{"compound": "cubic MgCdSn", "space_group": "F-43m, no. 216", "method": "DFT (r2SCAN)", "theoretical band gap [eV]": 0.0}
{"compound": "hexagonal Ba3TaS5", "space_group": "P63/mcm, no. 193", "method": "hybrid DFT (HSE06)", "theoretical band gap [eV]": 0.0}
{"compound": "monoclinic ThCoRuB2", "space_group": "C2/c, no. 15", "method": "DFT (r2SCAN)", "theoretical band gap [eV]": 0.0}
{"compound": "monoclinic NaAs", "space_group": "P21/c, no. 14", "method": "DD-r2SCANH with spin-orbit coupling", "theoretical band gap [eV]": 1.4}
{"compound": "hexagonal Li3NbO4 (lithium orthoniobate)", "space_group": "P63mc, no. 186", "method": "hybrid DFT (HSE06)", "theoretical band gap [eV]": 7.0}
{"compound": "Pd2InTe3", "space_group": "R-3m", "method": "DFT (r2SCAN)", "theoretical band gap [eV]": 0.0}
{"compound": "trigonal NaScTeSe", "space_group": "P3m1, no. 156", "method": "DFT (r2SCAN)", "theoretical band gap [eV]": 1.0}
{"compound": "rhombohedral LiSmS2", "space_group": "R-3m, no. 166", "method": "vdW-DF-cx", "remark": "4f levels left out", "theoretical band gap [eV]": 1.6}
{"compound": "monoclinic Pt2ThO6", "space_group": "P21/m, no. 11", "method": "hybrid DFT (HSE06)", "theoretical band gap [eV]": 2.9}
{"compound": "orthorhombic CdSO4 (cadmium sulphate)", "space_group": "Cmcm, no. 63", "method": "hybrid DFT (HSE06)", "theoretical band gap [eV]": 5.1}
{"compound": "tetragonal TlAlF4 (thallium tetrafluoroaluminate)", "space_group": "I-42m, no. 121", "method": "DFT (PBE)", "theoretical band gap [eV]": 5.4}
{"compound": "chalcopyrite MgSiAs2", "space_group": "I-42d", "lab value": "band gap = 1.83 eV", "method": "DFT (r2SCAN)", "theoretical band gap [eV]": 1.5}
{"compound": "triclinic Tl4SnSe2S2", "space_group": "P-1, no. 2", "method": "r2SCAN+rVV10", "theoretical band gap [eV]": 1.4}
{"compound": "triclinic RhNbO4", "space_group": "P-1, no. 2", "method": "hybrid DFT (HSE06)", "theoretical band gap [eV]": 1.6}
{"compound": "tetragonal BaNiC2", "space_group": "P4/nmm, no. 129", "method": "DFT (r2SCAN)", "theoretical band gap [eV]": 0.3}
{"compound": "trigonal SnSe (tin monoselenide)", "space_group": "P3m1, no. 156", "lab value": "SnSe (orthorhombic distorted rocksalt): band gap = 0.9 eV", "method": "hybrid DFT (HSE06)", "theoretical band gap [eV]": 0.0}
{"compound": "monoclinic BiCdO2Br", "space_group": "P21/m, no. 11", "lab value": "BiCdO2Br (alloy, I4/mmm): band gap = 2.76 eV (nanostructure, diffuse reflectance)", "method": "hybrid DFT (HSE06)", "theoretical band gap [eV]": 3.6}
{"compound": "Rb2LiMnCl6", "space_group": "I4/mmm", "method": "r2SCAN+U+rVV10", "theoretical band gap [eV]": 0.4}
{"compound": "tetragonal TlSrF3", "space_group": "P4/nmm, no. 129", "method": "G0W0 with spin-orbit coupling", "theoretical band gap [eV]": 5.9}
{"compound": "orthorhombic CrAsO4 (chromium arsenate)", "space_group": "Cmmm, no. 65", "method": "r2SCAN+U", "theoretical band gap [eV]": 1.7}
{"compound": "tetragonal Ca2As", "space_group": "I4/mmm, no. 139", "method": "r2SCAN+rVV10", "theoretical band gap [eV]": 0.0}
{"compound": "triclinic SrPbBr4", "space_group": "P-1, no. 2", "method": "hybrid DFT (HSE06)", "theoretical band gap [eV]": 4.5}
{"compound": "OsSn2", "space_group": "Fm-3m", "method": "DFT (PBE)", "theoretical band gap [eV]": 0.0}
{"compound": "monoclinic Sn2OF5", "space_group": "C2/m, no. 12", "method": "hybrid DFT (HSE06)", "theoretical band gap [eV]": 3.3}